Simulation summary

Formula  Symmetry  Case  Method  Ionization potential (IP) [eV]  experimental value
Ba2GeO4  I4/mmm  (001) surface, 12.9 Å film  r²SCAN  3.1  -
CuH₂K(110)  C2/m, No. 12  4.2 Å film  PBEsol+D3(BJ)  3.4  -
Br₆CaPb₂  -  Te replacing Br (Te_Br) (next to 3 Pb) in a sheet, 1 in 18  LDA  6.4  -
Sc₂Te₃(10-10)  R-3, No. 148  8.1 Å film  r²SCAN  5.3  -
CsSSe₂V(010)  P-1, No. 2  13.1 Å film  r²SCAN  3.4  -
Cr₂O₆Te(001)  P4₂/mnm, No. 136  9.1 Å film  HSE06  8.1  -
Br₆GeScTl(11-20)  P312, No. 149  3.5 Å film  r²SCAN  6.8  -
S₃Sn₂  P2₁/m, No. 11  atomically thin sheet, 2 layers  rSCAN  5.8  S3Sn2 (Pnma): ionisation energy 4.66 eV (single crystal, XPS valence band edge and secondary electron cutoff)
Ge₂MoO₆(001)  C2/c, No. 15  5.3 Å film  r²SCAN  6.7  -
Cu₂Se₃Si(010)  Cc, No. 9  11.6 Å film  GGA-PBEsol  5.1  -
KLiS  P63/mmc  (11-20) surface, 4.2 Å film  LDA  3.9  -
CsRbPb2Bi2  Imm2  (010) surface, 10.5 Å film  GGA-PBEsol  3.4  -